strontium diazenide (space group I4/mmm) was studied in r²SCAN, where its shear modulus G equals 38.0 GPa, its Young's modulus (Y) equals 97.6 GPa, its Poisson ratio (ν) equals 0.28, its mass per unit volume equals 4.15 g/cm³, its bulk modulus B equals 72.5 GPa and its Ranganathan–Ostoja-Starzewski anisotropy index equals 3.3. Measurements on SrN2 (I4/mmm) find a bulk modulus of 78 GPa (298 K, synchrotron powder XRD in a diamond-anvil cell).

Within r²SCAN, Zn6CuTi (space group P4/mmm) is found to have a magnetic moment of 0.04 Bohr magnetons per atom.

Within r²SCAN, C14 Laves phase Ni2U is found to have a mean U Bader volume of 18.5 Å^3 and a mean Ni Bader volume of 12.1 Å^3.

VCrNaF6 (space group P-31c) was studied in r²SCAN+U, where its absolute value of the nuclear quadrupole coupling constant of chromium equals 3.60 MHz, its maximum chromium nuclear quadrupole resonance (NQR) frequency equals 1.80 MHz, its principal EFG component V_zz at the V site equals 1.22 ×10²¹ V/m², its η of the EFG at V equals 0.00, its absolute value of the nuclear quadrupole coupling constant of vanadium equals 1.54 MHz and its maximum vanadium nuclear quadrupole resonance (NQR) frequency equals 0.330 MHz.

Within r²SCAN, Co2Nb2Y (space group I4/mmm) is found to have an average partial charge on yttrium by Bader partitioning of 1.61 e, an average partial charge on niobium by Bader partitioning of 0.61 e and an average partial charge on cobalt by Bader partitioning of -1.42 e.

Within r²SCAN+U, Mn3O4F2 (space group Cm) is found to have an electron effective mass of 4.80 m_0.

Zn5Sc6Ge (space group Cmmm) was studied in r²SCAN, where its magnetic moment equals 0.00 Bohr magnetons per atom.

InAuYCa (space group P4mm) was studied in r²SCAN, where its density of electronic states at ε_F equals 0.53 per eV per atom.

IrPd3Sn4 (space group Pm) was studied in r²SCAN, where its shortest Ir–Sn distance equals 2.63 Å and its shortest Pd–Sn distance equals 2.64 Å.

BaPtO3 (space group C2/m) was studied in r²SCAN shifted to the HSE06 gap, where its n_∞ equals 2.19, its clamped-ion dielectric permittivity ε(∞) equals 4.78, its n(589 nm) equals 2.25, its double refraction at long wavelengths equals 0.274, its Δn(589 nm) equals 0.303 and its Abbe no. equals 24.

Al3CuPt4Ca2 (space group P-4m2) was studied in r²SCAN (remark: metallic, and in good metals electrons carry most of the heat), where its Pugh's ratio B/G equals 3.22, its longitudinal sound velocity equals 4.29 km/s, its shear sound velocity equals 2.01 km/s, its average sound velocity equals 2.26 km/s, its Θ_D equals 256 K and its minimum lattice thermal conductivity κ_min equals 0.67 W/(m·K).

Within r²SCAN+U, Cr2ZrSbO8 (space group Cmmm) is found to have a principal EFG component V_zz at the Cr site of -2.54 ×10²¹ V/m², a η of the EFG at Cr of 0.12, an absolute value of the nuclear quadrupole coupling constant of chromium of 9.23 MHz, a maximum chromium nuclear quadrupole resonance (NQR) frequency of 4.62 MHz, a principal EFG component V_zz at the Zr site of 10.3 ×10²¹ V/m² and a η of the EFG at Zr of 0.21.

Ga2RhY8 (space group C2/m) was studied in r²SCAN, where its 4d-projected local density of states at the Fermi level per eV per yttrium atom equals 0.75, its 4d-projected local density of states at the Fermi level per eV per rhodium atom equals 0.26, its 4s-projected local density of states at the Fermi level per eV per gallium atom equals 0.014 and its 4p-projected local density of states at the Fermi level per eV per gallium atom equals 0.28.

Within r²SCAN, Re2Zr4N (space group Fd-3m) is found to have a plasma frequency ω_p of 2.25 eV, a square root of the mean-square Fermi velocity of 2.27 ×10⁵ m/s and a ρ_0 × λ of 24.1 ×10⁻¹⁶ Ω m².

Within r²SCAN, In2MgBa3 (space group P4/mmm) is found to have a bare intraband plasma frequency ħω_p of 3.43 eV, a lowest bare plasma energy over all polarisations of 2.84 eV, an energy of the lowest plasmon mode of 8.84 eV, a plasmonic figure of merit −ε′/ε″ at 633 nm of 0.65, a solar absorptance α_s (opaque) of 38 % and a T_vis of a 10 nm film of 39 %.

Zn3Ba4Ge (space group Pmm2) was studied in r²SCAN, where its 5d-projected local density of states at the Fermi level per eV per barium atom equals 0.86, its 3d-projected local density of states at the Fermi level per eV per zinc atom equals 0.006, its 4s-projected local density of states at the Fermi level per eV per germanium atom equals 0.006 and its 4p-projected local density of states at the Fermi level per eV per germanium atom equals 0.48.

actinium oxybromide (space group P4/nmm) was studied in r²SCAN, where its shear modulus G equals 31.2 GPa, its Young's modulus (Y) equals 78.6 GPa, its Poisson ratio (ν) equals 0.26, its mass per unit volume equals 7.61 g/cm³, its bulk modulus B equals 49.3 GPa and its Ranganathan–Ostoja-Starzewski anisotropy index equals 1.3. Experiment gives it a density of 7.89 g/cm³ (298 K).

NiMgSi (space group P4/nmm) was studied in r²SCAN, where its wavelength of the reflectance dip equals 480 nm and its dip reflectance equals 33 %.

Within r²SCAN, Mo3Hf3As2P (space group P-62m) is found to have an optical absorption per unit volume of a small spherical particle in water between 400 and 700 nm of 6.9 μm²/μm³ and an optical absorption per unit volume of a small spherical particle in water between 700 and 1350 nm of 3.9 μm²/μm³.

Within r²SCAN+rVV10, Bi2SnGa2 (space group P4/mbm) is found to have a mean Ga Bader volume of 21.0 Å^3, a mean Sn Bader volume of 30.4 Å^3 and a mean Bi Bader volume of 30.4 Å^3.

LaMg2Bi2 (space group P-3m1) was studied in r²SCAN+rVV10, where its second-order elastic constant C11 equals 71.4 GPa, its second-order elastic constant C12 equals 30.0 GPa, its second-order elastic constant C13 equals 38.7 GPa, its second-order elastic constant C33 equals 70.3 GPa, its second-order elastic constant C44 equals 30.0 GPa and its second-order elastic constant C14 equals 9.5 GPa.

Ga3Cm(BO3)4 (space group R32) was studied in r²SCAN shifted to the HSE06 gap, where its real part of the refractive index at 589 nm with the electric field perpendicular to c equals 1.81 and its index of refraction along c at a wavelength of 589 nm equals 1.75.

CuRbCl2 (space group R-3m) was studied in r²SCAN+rVV10, where its pressure coefficient of the band gap dE_g/dP equals 73.6 meV/GPa, its theoretical dE_g/d ln V equals -0.72 eV, its theoretical volume deformation potential of the minimum direct band gap equals -0.75 eV and its bulk modulus B equals 9.7 GPa.

RhSi4P4 (space group P1) was studied in r²SCAN, where its shear modulus G equals 46.4 GPa, its Young's modulus (Y) equals 122 GPa, its Poisson ratio (ν) equals 0.31, its mass per unit volume equals 3.69 g/cm³, its bulk modulus B equals 108 GPa and its Ranganathan–Ostoja-Starzewski anisotropy index equals 0.78.

GaMg4Sr (space group Cmcm) was studied in r²SCAN, where its absorptive part of the interband relative permittivity at 0.5 eV equals 61, its absorptive part of the interband relative permittivity at 0.75 eV equals 46, its absorptive part of the interband relative permittivity at 1 eV equals 40, its absorptive part of the interband relative permittivity at 1.25 eV equals 26, its absorptive part of the interband relative permittivity at 1.5 eV equals 23 and its absorptive part of the interband relative permittivity at 2 eV equals 26.

RuBa2N3 (space group Cmce) was studied in r²SCAN, where its density of electronic states at ε_F equals 0.45 per eV per atom.

PuCdTlBr6 (space group P-31c) was studied in r²SCAN+U, where its absolute value of the nuclear quadrupole coupling constant of bromine equals 102 MHz and its maximum bromine nuclear quadrupole resonance (NQR) frequency equals 53.1 MHz.

MnCo3MgO8 (space group C2) was studied in r²SCAN+U, where its theoretical bandgap equals 1.36 eV.

NpBa2Rb3S6 (space group C2/m) was studied in r²SCAN+rVV10, where its largest spin magnetic moment in an atom-centered sphere equals 2.40 μ_B.

Within r²SCAN, Rh8V (space group I4/mmm) is found to have an absorptive part of the interband relative permittivity at 0.5 eV of 247, an absorptive part of the interband relative permittivity at 0.75 eV of 113, an absorptive part of the interband relative permittivity at 1 eV of 76, an absorptive part of the interband relative permittivity at 1.25 eV of 72, an absorptive part of the interband relative permittivity at 1.5 eV of 71 and an absorptive part of the interband relative permittivity at 2 eV of 38.

Pd2Co2TiHf2As4 (space group Pm) was studied in r²SCAN, where its total spin moment (SOC included) equals 1.40 μB per formula unit.

Within r²SCAN, RuErBa2O6 (space group Fm-3m) (remark: 4f levels left out) is found to have an energy above the convex hull of 0.0 meV atom⁻¹, a mass per unit volume of 7.39 g/cm³ and a total magnetic moment μ_tot excluding 4f electrons of 0.00 μB per formula unit.